Crystal, Space group, System, Method, Remark, Result, experimental value
Cr₃MnSe₈, R3̄m, "(0001)-plane biaxial strain: -4.5%, cell clamped out of plane", hybrid DFT (HSE06), -, largest atomic spin magnetic moment 3.505 μ_B, -
Li₁₄Mn₂O₉, P3̄, "(0001)-plane biaxial strain: +3%, cell clamped out of plane", r²SCAN+rVV10, -, largest atomic spin magnetic moment 4.011 μ_B; strain energy 9.307 meV/atom; mean in-plane stress σ∥ (positive = tensile) 5.029 GPa, -
VPtS₃Se, Pm, -, hybrid DFT (HSE06), -, largest atomic spin magnetic moment 1.247 μ_B, -
Mg₄MnSTe₄, I4̄, -, LAK, -, largest atomic spin magnetic moment 4.394 μ_B, -
LiLa₂FeO₆, R3̄, -, WC, not the ground state, largest atomic spin magnetic moment 2.284 μ_B, -
CoMnVS4, Cm, spins parallel, DFT (LDA), -, largest atomic spin magnetic moment 1.005 μ_B, -
NaCuMnSe₂, Cm, -0.8% equibiaxial strain in (001), hybrid DFT (HSE06), -, largest atomic spin magnetic moment 4.380 μ_B, -
CaNi3SiGe3O12, R-3, -, LDA+U, -, largest atomic spin magnetic moment 1.722 μ_B, -
γ-manganous sulfide, -, -, hybrid DFT (HSE06), not the ground state, largest atomic spin magnetic moment 4.517 μ_B, "ordered moment 5 μB (wurtzite, for Mn)"
manganese mononitride, I4/mmm, +1% equibiaxial strain in (001), HSE12, -, largest atomic spin magnetic moment 3.634 μ_B, "unstrained MnN (theta-MnN, tetragonally distorted NaCl type, I4/mmm): ordered moment 3.3 μB (for Mn, 300 K, neutron powder diffraction)"
MoTlOCl₄, C2, "uniaxially strained by +3% along [001], zero transverse strain", r²SCAN+rVV10, -, largest atomic spin magnetic moment 0.841 μ_B; strain energy 2.257 meV/atom; uniaxial stress (tension positive) 1.181 GPa, -
NaHoS₂, R3̄m, -, TASK, not the ground state, largest atomic spin magnetic moment 3.795 μ_B, -
Rb3MnO4, I-42m, at 0.5 GPa, PBEsol+U, -, largest atomic spin magnetic moment 1.921 μ_B, -
SnTaVS6, P312, -, HSE06+D3(BJ), -, largest atomic spin magnetic moment 1.704 μ_B, -
C₁₂H₁₂Br₂Cl₂CuN₂, P1̄, -, r²SCAN+D3(BJ), -, largest atomic spin magnetic moment 0.544 μ_B, -
Cu₄As₆N₁₂O, I4̄3m, at 3 GPa, DFT (r2SCAN), -, largest atomic spin magnetic moment 0.549 μ_B, -
Na₃Mn₂BiO₆, C2, +1.5% equibiaxial strain in (001), DFT (r2SCAN), -, largest atomic spin magnetic moment 3.677 μ_B; strain energy 4.118 meV/atom; mean in-plane stress σ∥ (positive = tensile) 3.653 GPa, -
MnTiVSe₄, Cm, ↑↓↑↓ spin order, DFT (r2SCAN), -, largest atomic spin magnetic moment 4.320 μ_B, -
Cs₂NiF₅, P4/mmm, -, MS1, -, largest atomic spin magnetic moment 0.830 μ_B, -
VGa₂O₄, Imma, -, DFT-PBEsol, doubtful: two programs disagree under PBEsol, largest atomic spin magnetic moment 2.318 μ_B, -
SrCrMoO6, Cm, -, hybrid DFT (HSE06), -, largest atomic spin magnetic moment 1.824 μ_B, -
CuZrF6, I4/m, -, DFT (r2SCAN), -, largest atomic spin magnetic moment 0.842 μ_B, -
TmAgSe₂, P4̄2₁m, -, HSE12, -, largest atomic spin magnetic moment 1.958 μ_B, -
Na₂NiCl₅, I4mm, -, DFT (r2SCAN), -, largest atomic spin magnetic moment 0.862 μ_B, -